Formula  Symmetry  System  Method  Remark  Result  experiment
Bi₂Mg₄AsPO₁₂  Amm2  -  r2SCAN meta-GGA  doubtful: two programs disagree under PBEsol  minimum first-shell distance around As 1.661 Å  -
Al₂InBAs₄  R3m  -  DFT (PBEsol)  -  elastic constant C44 33.52 GPa; νH 0.290; HV (empirical estimate) 5.365 GPa; polycrystalline P-wave velocity 5.134 km s⁻¹; aggregate shear-wave velocity VS 2.790 km s⁻¹; Debye temperature derived from elastic moduli 331.8 K  -
CrB-type zirconium monosilicide  -  +3% equibiaxial strain in (010)  HSE06 hybrid DFT  -  computed Eg 0.00 eV  unstrained ZrSi (B27, Pnma): band gap 0 eV (metallic, no gap)
PdCeP  P6₃/mmc  -  DFT (PBEsol)  -  mass per unit volume 7.974 g/cm^3; mean NN distance 2.624 Å; lattice parameter along the a axis 4.147 Å; lattice parameter c 7.758 Å; average of the 3 shortest interatomic distances from the P site 2.395 Å  a = 4.251, c = 7.81 Å
chalcopyrite zinc germanium arsenide  -  -  LAK  doubtful: it includes the strain energy of another functional's geometry  E_f -0.25 eV atom⁻¹  formation enthalpy -73.2 kJ/mol
Ti₆O  P3̄1m  +3.6% [0001] uniaxial strain, lateral dimensions fixed  DFT (PBEsol)  without LO-TO splitting  top zone-centre optical mode 488 cm-1  -
Sr₃SeTe₂  P3̄m1  fixed Ba₃SeTe₂ cell  DFT (PBEsol)  -  computed Eg 1.92 eV  -
Al₂ZnSeTe₃  P1  -1.5% uniaxial deformation along [001]  PET-MAD-S 1.6+D3(BJ) (machine-learned potential)  -  V/N 28.4 Å³/atom  -
Ru₅GeSi₄  P4/mmm  -  TM  doubtful: the k-mesh, or the interpolation on it, may be too coarse  average DOS within approximately ±0.2 eV of the Fermi level 0.100 states/eV per atom  -
HfV2Al4  I4/mmm  -  PET-OMAD-S (machine-learned potential)  -  elastic constant C44 79.77 GPa; νH 0.228; polycrystalline P-wave velocity 6.238 km s⁻¹; aggregate shear-wave velocity VS 3.702 km s⁻¹; Debye temperature derived from elastic moduli 490.5 K  -
InSrRb₂  P4/mmm  -  mBEEF  -  E_f 0.15 eV atom⁻¹  -
dihafnium sulfide  P6₃/mmc  -  HSEsol  -  V/N 18.9 Å³/atom  -
Ti2Nb2SeS  Imma  -  DFT-LDA  -  V/N 16.6 Å³/atom  -
ZnMgO₂  Pmc2₁  -  DFT (PBEsol)  without LO-TO splitting  top zone-centre optical mode 545 cm-1  -
chalcopyrite CuGaS2  I-42d  +0.75% biaxial strain in the (001) plane  evGW0@PBEsol  -  computed lowest direct band-gap energy E_dir 1.854 eV  unstrained CuGaS2 (chalcopyrite, I-42d): band gap 2.43 eV (300 K)
hexagonal Gd2O3  P-3m1  -1.2% biaxial strain in the (10-10) plane  rigid-ion Morse (force field)  -  wavenumber of the lowest-lying optical phonon at the Brillouin zone centre (negative if imaginary) 87.48 cm-1  -
InCoFeV  F4̄3m  -  r2SCAN meta-GGA  not the ground state; doubtful  bulk modulus 129 GPa  -
Ni₂CoFe  P4/mmm  +2% equibiaxial strain in (001)  HISS  doubtful: it relaxed to a cell whose proportions differ from the given one's by over 8%  magnetic moment per atom 1.74 μB/atom  -
InSc₄YN₆  P3̄m1  -  DFT (PBEsol)  doubtful  average high-frequency dielectric constant 11.50; polarization-averaged long-wavelength refractive index 3.391  -
Sn₂WZrS₈  C2/m  -  DFT (PBEsol)  -  E_f -0.70 eV atom⁻¹  -
InCrHf₂  P4/mmm  -  HSE03+SOC  -  V/N 19.1 Å³/atom  -
AlGa₂ScN₄  P4̄m2  -  r2SCAN meta-GGA  -  E_f -1.16 eV atom⁻¹  -
K₂TeSe₃  Cc  fixed K₂TeS₃ cell  HSE06 hybrid DFT  -  computed Eg 2.51 eV  -
Ga₃InN₄  P4̄m2  +2.25% uniaxial deformation along [100]  GFN1-xTB (tight binding)  -  energy relative to the unstrained structure 2.694 meV/atom; uniaxial stress σ (positive in tension) 2.731 GPa  -
SnNbS₂Se₂  P3̄m1  +2.4% equibiaxial strain in (0001)  DFT-LDA  -  average DOS within approximately ±0.2 eV of the Fermi level 0.375 states/eV per atom; energy relative to the unstrained structure 11.62 meV/atom; average in-plane stress (tensile positive) 3.650 GPa  -
CdCaSrBa₂  P4/mmm  -  DFT (PBEsol)  -  bulk modulus 15 GPa  -
ZnMoTi₂  Fm3̄m  -  PET-OMat-S (machine-learned potential)  -  bulk modulus 139 GPa  -
MgHg₂PbTe₂S₂  C2  -  r2SCAN meta-GGA  -  average high-frequency dielectric constant 8.062; polarization-averaged long-wavelength refractive index 2.839  -
Sr2NiCuSb2  P-6m2  -  DFT-LDA  -  V/N 23.8 Å³/atom  -
Na₂KRbSe₂  P4mm  -  PBEsol+D3(BJ)-ATM  -  hole conductivity effective mass (directional harmonic mean) 1.104 m₀; Hill shear modulus 12.55 GPa; Young's modulus (Voigt–Reuss–Hill average) 32.28 GPa; elastic constant C11 45.51 GPa; elastic constant C12 9.58 GPa  -
MgGeP2  I-42d  -  r2SCAN+D3(BJ)  -  average high-frequency dielectric constant 8.338; polarization-averaged long-wavelength refractive index 2.888  -
Zn₂SeTe  Pmmn  -  r2SCAN meta-GGA  -  average DOS within approximately ±0.2 eV of the Fermi level 0.235 states/eV per atom  -